DFT results

Sc₁₂Fe₆Ga in Im3̄ | r2SCAN | volume 19.4 Å³/atom
RaZnO₂ in P3₁21 | r2SCAN | volume 17.7 Å³/atom
Ca₂Ni₃As₄ in P4mm | r2SCAN | volume 17.6 Å³/atom
Hf₃NiBe₂Al₃ in P6̄2m | r2SCAN | volume 15.1 Å³/atom
Pt3In8Ga in Pm-3m | r2SCAN | volume 22.3 Å³/atom
Pd3Pt4Cu in C2/m | r2SCAN | volume 14.7 Å³/atom
Dy₃FeGaS₇ in P6₃ | r2SCAN | volume 20.5 Å³/atom [measured: volume 20.30 Å³/atom (293 K, diffraction)]
Sr₂LaPtO₆ in P2₁/c | r2SCAN | volume 14.8 Å³/atom
TlHgAlCl₄ in C2/m | r²SCAN+rVV10 | volume 33.8 Å³/atom
ScNbNi₂Sn₂ in Pmn2₁ | r2SCAN | volume 18.2 Å³/atom
calcium gallate in Fd3̄m | r2SCAN | volume 11.7 Å³/atom [measured: CaGa2O4 (P21/c): volume 13.29 Å³/atom (diffraction)]
HfRh6Sn in P4/mmm | r2SCAN | volume 15.1 Å³/atom
Cs₄PdAs₂S₈ in P1̄ | r²SCAN+rVV10 | volume 30.9 Å³/atom
YCoSi in I4/mmm | r2SCAN | volume 17.8 Å³/atom
RbTl₂GeS₃ in C2/m | r²SCAN+rVV10 | volume 28.7 Å³/atom
Fe2Ni in Pnma | r2SCAN | volume 11.5 Å³/atom